Calculated properties

orthorhombic BaSr$_3$O$_8$ (barium strontium oxide) [Pmm2], shear strain of +2.25% between the [001] and [100] directions by r2SCAN meta-GGA → nearest-neighbor distance averaged over all atoms 1.845 Å, minimum first-shell distance around O 1.498 Å, first-shell O bond distance (max.) 1.515 Å
tetragonal ErIrSi$_3$ (erbium iridium silicide) [I4mm], ε_[001] = -1.6%, uniaxial by MGGAC → electronic density of states near the Fermi level (within about 0.2 eV) 1.098 states/eV per atom, spin polarization near the Fermi level -79.12 %, largest on-site spin moment 2.633 μ_B
Se3S2 [Cc] by MS-PBEl → direction-averaged hole mass m$_h$ (harmonic mean) 1.490 mₑ
P2O5 [P63/mmc] by r²SCAN+D3(BJ) → theoretical direct gap E$_g$,dir 2.080 eV
rhombohedral ZrNb$_3$Se$_8$ (zirconium niobium selenide) [R-3m] by vdW-DF-C09 → theoretical energy band gap 0.00 eV
monoclinic AuNi$_3$Sn$_3$ intermetallic [Cm] by HSE06 hybrid DFT → theoretical energy band gap 0.00 eV
cubic Sc$_4$TiTe$_3$ (scandium titanium telluride) [Pm-3m] by GAM (remark: doubtful) → ΔH$_f$ -0.02 eV/atom
CoSi2 [Pnnm] by MACE-MPA-0 (machine-learned potential) → ΔH$_f$ -0.21 eV/atom; vs measured: CoSi2 (Fm-3m): formation enthalpy = -24.6 kcal/mol (298 K)
orthorhombic CsPo [Pbam], ε$_{biax}$ = +3% in the (001) plane by HSE06 hybrid DFT → V/N 51.5 Å^3/atom
CsFeO6I [P312], at 5 GPa by GGA-PBEsol (remark: doubtful: two programs disagree under PBEsol) → R(589 nm) 24.42 %, extinction coefficient k at 193 nm 0.830
triclinic K$_3$MnSi$_2$O$_7$ [P-1] by PBE+U → V/N 14.3 Å^3/atom
trigonal KInMo$_2$O$_8$ (potassium indium molybdenum oxide) [P-3m1], with the lattice vectors of RbInMo$_2$O$_8$ by HSE06+BSE → E$_b$ (lowest direct exciton) 2.481 eV, E$_X$ (lowest bright state) 3.926 eV, refractive index n at 589 nm with electron-hole interaction 1.800
rhombohedral MoNbV$_2$C$_3$ (molybdenum niobium vanadium carbide) [R3m] by GGA-PBEsol → electronic density of states near the Fermi level (within about 0.2 eV) 0.579 states/eV per atom
orthorhombic La$_2$YBiO$_4$Te$_2$ [Amm2], ε_[010] = -2%, uniaxial by r2SCAN meta-GGA → first-shell O bond distance (max.) 2.381 Å, mean strain normal to the load axis 0.567 %
rhombohedral Al4C3 [R-3m] by HSE06 hybrid DFT → V/N 11.4 Å^3/atom; vs measured: volume = 11.42 Å³/atom (diffraction)
monoclinic YLuSi$_2$O$_7$ [C2] by r2SCAN meta-GGA → mass density 5.089 g/cm³, nearest-neighbor distance averaged over all atoms 1.737 Å, lattice parameter a 6.829 Å, b lattice parameter 8.915 Å, c-axis length 4.733 Å, interaxial angle β in the conventional cell 101.9 deg
CoAgInSb [P2/m] by SevenNet-0 (machine-learned potential) → bulk modulus B$_0$ 79 GPa
ZrS2, sheet by HSE06@PBE → theoretical energy band gap 2.26 eV
Mg2Zn4Se5Te [Cm], +1% biaxial strain in the (100) plane by HSE06 hybrid DFT → lattice parameter a 21.41 Å, b lattice parameter 4.186 Å, c-axis length 7.239 Å, mass density 4.524 g/cm³, nearest-neighbor distance averaged over all atoms 2.515 Å, minimum first-shell distance around Mg 2.553 Å
rhombohedral Ag$_3$AuS$_2$ (silver gold sulfide) [R32] by DFT-LDA → theoretical energy band gap 0.88 eV
Sc2PtAl4Ge2 [I4/mmm] by OFR2 → electronic density of states near the Fermi level (within about 0.2 eV) 0.391 states/eV per atom
tetragonal V$_2$TaIr$_9$ intermetallic [P4/mmm] by GGA-PBEsol (remark: without LO-TO splitting) → highest Γ-point phonon frequency 273 1/cm
HgAlInS2Te2 [C2] by r2SCAN meta-GGA → conduction-band effective mass 0.18 mₑ
rhombohedral TiB$_3$ (titanium boride) [R-3m] by rMS-RPBEl → electronic density of states near the Fermi level (within about 0.2 eV) 0.281 states/eV per atom